[MS2] vanadium dioxide(R): net magnetic moment μ = 0.3 μ_B/atom
[GGA-PBEsol] Ag2ZnSiO4 (Pc), +0.8% biaxial strain in the (001) plane: cell volume per atom = 13 Å3/atom; vs observed: unstrained Ag2ZnSiO4 (Pc): volume 12.98 Å³/atom (diffraction)
[optB88-vdW] NiAuAgSn2 (P3m1, No. 156): cell volume per atom = 20 Å3/atom
[r²SCAN+rVV10] ZrNb3Se8 (R-3m), -2.4% biaxial strain in the (0001) plane: D(E) averaged from about 0.4 eV below to about 0.4 eV above E_F = 0.479 states/eV per atom, elastic strain energy = 13.93 meV per atom, average in-plane stress (tensile positive) = -3.820 GPa
[HSE06+D3] C2H6Hg (P2_1/c, No. 14) (remark: doubtful): hole conductivity effective mass (directional harmonic mean) = 2.312 m_e
[r²SCAN] Mn3Al5 (Cmmm, No. 65), +0.75% biaxial strain in the (001) plane: D(E) averaged from about 0.4 eV below to about 0.4 eV above E_F = 0.373 states/eV per atom, maximum atom-resolved spin moment = 3.021 μB
[HSE] Cs2RbInF6 (Fm-3m, No. 225): cell volume per atom = 22 Å3/atom
[r²SCAN+D3(BJ)] PdNb2Se6 (C2/m, No. 12): average of the 6 shortest interatomic distances from the Nb site = 2.602 Å